DFT results

compound & symmetry & system & method & remark & result & lab value \\
\hline
trigonal Pb3HfZr2Se9 (lead hafnium zirconium selenide) & P3m1, No. 156 & P = 2 GPa & r²SCAN & - & dilatation ΔV/V -3.582 % & - \\
rhombohedral Zr4CN3 & R-3m, No. 166 & under biaxial strain of -2.4% in the (0001) plane & GGA-PBEsol & - & volume per atom 11.7 Å3/atom & - \\
rhombohedral IrCo3Si4 (iridium cobalt silicide) & R3, No. 146 & +1% [0001] uniaxial strain & r²SCAN & - & volume per atom 11.3 Å3/atom & - \\
FeB-type TiSi & Pnma & - & r²SCAN & - & volume per atom 14.7 Å3/atom & - \\
orthorhombic sodium antimonate & Cmcm, No. 63 & - & vdW-DF2 & doubtful: it includes the strain energy of another functional's geometry & ΔEf -1.37 eV/atom & - \\
GeSi3C4 & Pmm2 & at 4 GPa & rev-vdW-DF2 & - & volume per atom 11.0 Å3/atom & - \\
monoclinic InGa5P3As3 & Pm, No. 6 & uniaxial [100] strain of -4.5%, laterally clamped & GGA-PBEsol & - & average nearest-neighbor distance 2.351 Å; shortest Ga–X distance (X in the first shell) 2.285 Å; maximum first-shell bond length around gallium 2.435 Å & - \\
Sn3Sb5 & Cm & on the lattice of Bi3Sb5 & GGA-PBEsol & - & density of states N(E) averaged over approximately EF ± 0.2 eV 0.400 states/eV per atom & - \\
cubic lead hafnate & Pm-3m, No. 221 & at 4 GPa, starting from the Pm-3m structure & LDA & - & computed band gap 2.35 eV & PbHfO3 (perovskite, Pbam) at ambient pressure: band gap 3.4 eV (optical measurement) \\
orthorhombic ordered Mg0.5Zn0.5O & Pmc2_1, No. 26 & - & LDA & doubtful & orientationally averaged effective hole mass (harmonic average) 0.983 m₀ & - \\
ordered FeS0.5Te0.5 & - & two-dimensional structure & GGA-PBEsol & doubtful: a missing or small moment may come from starting with too little spin, or none & ΔEf -0.28 eV/atom & - \\
bcc iron & - & under biaxial strain of +3% in the (001) plane & LDA & - & density of states N(E) averaged over approximately EF ± 0.2 eV 1.081 states/eV per atom; average vF 4.000 10⁵ m/s; degree of spin polarisation around EF 33.02 %; maximum atom-resolved spin moment 1.970 Bohr magnetons; elastic strain energy 18.97 meV/atom; average in-plane stress (tensile positive) 9.652 GPa & unstrained Fe (Im-3m): ordered moment 2.2 μB (for Fe, polarized neutron diffraction) \\
rhombohedral Y2InGaN4 (yttrium indium gallium nitride) & R3m, No. 160 & - & GGA-PBEsol & - & computed direct band gap 1.175 eV & - \\
trigonal Ta5V5N12 (tantalum vanadium nitride) & P321, No. 150 & - & r²SCAN+rVV10 & - & density of states N(E) averaged over approximately EF ± 0.4 eV 0.276 states/eV per atom; degree of spin polarisation around EF 72.09 %; maximum atom-resolved spin moment 1.050 Bohr magnetons & - \\
orthorhombic MgZn2O3 (magnesium zinc oxide) & Cmc2_1, No. 36 & Cmc21 ordered phase, 44% dissimilar pairs & MACE-MPA-0 (machine-learned potential) & - & ΔEf -1.97 eV/atom & - \\
In3TeSeS & - & two-dimensional structure & LDA & - & electron affinity 4.41 eV & - \\
Ge2SbGaTe5 & P3m1 & +1.6% biaxial strain in the (0001) plane & GGA-PBE & - & computed band gap 0.00 eV & - \\
orthorhombic W2MoO9 (tungsten molybdenum oxide) & Cmmm, No. 65 & - & MS2 & - & computed direct band gap 1.105 eV & - \\
orthorhombic Ti3MoN2 (titanium molybdenum nitride) & Imm2, No. 44 & - & PET-OMat-S (machine-learned potential) & - & volume per atom 12.5 Å3/atom & - \\
Cd3SSeTe & P3m1 & +3% biaxial strain in the (0001) plane & PBEsol0 & - & computed band gap 1.27 eV & - \\
orthorhombic RbNa5S6 (rubidium sodium sulfide) & Amm2, No. 38 & - & WC & - & CBM effective mass 0.35 m₀ & - \\
A15 niobium-germanium & - & - & PET-MAD-S 1.6 (machine-learned potential) & - & volume per atom 17.2 Å3/atom & volume 17.25 Å³/atom (diffraction) \\
AlCoP2S6 & - & two-dimensional structure & LDA & - & E_vac − E_VBM 4.84 eV & - \\
tetragonal LiCdPO4 & I-4, No. 82 & under biaxial strain of +0.8% in the (110) plane & GGA-PBE & - & frequency of the lowest Γ-point optical mode (negative values denote imaginary frequencies) 131.6 cm⁻¹; orientationally averaged electronic relative permittivity εr,∞ 2.771; zero-frequency electronic refractive index (directional average) 1.665 & - \\
cubic BaFeO3 (barium iron oxide) & Pm-3m, No. 221 & sheared by +0.75% between the [001] and [110] axes & LDA & - & average nearest-neighbor distance 2.091 Å; shortest Fe–X distance (X in the first shell) 1.933 Å; maximum first-shell bond length around iron 1.933 Å & - \\
trigonal Ga2NSb & P3m1, No. 156 & - & revPBE+D3(BJ) & doubtful & average vF 5.280 10⁵ m/s & - \\
CdI2-type magnesium dichloride & - & +1.5% biaxial strain in (0001), no Poisson relaxation & rVV10 & - & frequency of the lowest Γ-point optical mode (negative values denote imaginary frequencies) 150.9 cm⁻¹ & - \\
trigonal WMoS2Se2 & P-3m1, No. 164 & uniaxial [1-100] strain of +1%, laterally clamped & PBE+D3(BJ) & - & elastic strain energy 1.121 meV/atom; uniaxial stress σ (positive in tension) 2.095 GPa & - \\
rhombohedral KPd2O3 (potassium palladium oxide) & R-3m, No. 166 & under biaxial strain of -1% in the (0001) plane & GGA-PBE & - & volume per atom 17.1 Å3/atom & unstrained KPd2O3 (R-3m): volume 16.66 Å³/atom (293 K, diffraction) \\
cubic perovskite calcium tin oxide & - & - & PET-OMAD-S (machine-learned potential) & - & volume per atom 13.0 Å3/atom & volume 10.97 Å³/atom (diffraction) \\
monoclinic MgCuW2O8 (magnesium copper tungsten oxide) & P2, No. 3 & - & GGA-PBE & - & calculated density 7.161 g cm⁻³; average nearest-neighbor distance 1.890 Å; lattice parameter a 4.712 Å; lattice parameter b 5.797 Å; length of lattice vector c 4.956 Å; angle between the a and c axes of the conventional cell 91.50 ° & - \\
orthorhombic AlBNAs & Pmm2, No. 25 & - & LDA & - & volume per atom 11.9 Å3/atom & - \\